Li2AgIn2 in R3m
functional: GGA-PBE
volume per atom: 19.7 Å³/atom

orthorhombic Pb2K4P2BrCl in Immm, No. 71
functional: GGA-PBE
remark: doubtful: the k-mesh, or the interpolation on it, may be too coarse
volume per atom: 35.6 Å³/atom

B2 RuSc in Pm-3m, No. 221
functional: MACE-MPA-0 (machine-learned potential)
volume per atom: 16.6 Å³/atom
experiment: volume 16.43 Å³/atom (diffraction)

rhombohedral Zn5S3Se2 in R3m, No. 160
functional: PET-MAD-S 1.6 (machine-learned potential)
volume per atom: 20.8 Å³/atom

monoclinic HfSiO4 in P2, No. 3
functional: GGA-PBEsol
volume per atom: 15.5 Å³/atom
experiment: HfSiO4 (I41/amd): volume 10.73 Å³/atom (diffraction)

trigonal AlGaN2 in P3m1, No. 156
functional: GGA-PBE
volume per atom: 11.2 Å³/atom

trigonal AlTlPAs in P3m1, No. 156
functional: PET-OMat-S+D3(BJ) (machine-learned potential)
volume per atom: 24.8 Å³/atom

Cu in Fm-3m
functional: GGA-PBEsol
volume per atom: 11.3 Å³/atom
experiment: volume 11.49 Å³/atom (180 K, diffraction)

In3SbAs2 in Cmc21
functional: BLYP+D3(BJ)
volume per atom: 31.1 Å³/atom

monoclinic SnGe2O6 in C2, No. 5
functional: rigid-ion Morse (force field)
volume per atom: 18.2 Å³/atom

monoclinic YCeAg2Se4 in C2/m, No. 12
functional: GGA-PBEsol
volume per atom: 23.5 Å³/atom

tetragonal Li4SeS in P4/mmm, No. 123
functional: MACE-MPA-0 (machine-learned potential)
volume per atom: 17.0 Å³/atom